First-principles data

RuYSi in P4/nmm by PET-OMat-S (machine-learned potential) -> bulk modulus B 98 GPa
gamma-iron disilicide by MACE-MPA-0 (machine-learned potential) -> average volume per atom 13 Å³/atom; vs expt.: FeSi2 (P4/mmm): volume = 12.47 Å³/atom (diffraction)
Nb3Pd2 in I4/mmm, +3% biaxial strain in the (001) plane, other dimensions held by r²SCAN-L -> mean density of states in a window of roughly ±0.2 eV centred on E_F 0.891 states/eV per atom
CuAgZr4 in P4/mmm by LAK -> mean density of states in a window of roughly ±0.2 eV centred on E_F 0.547 states/eV per atom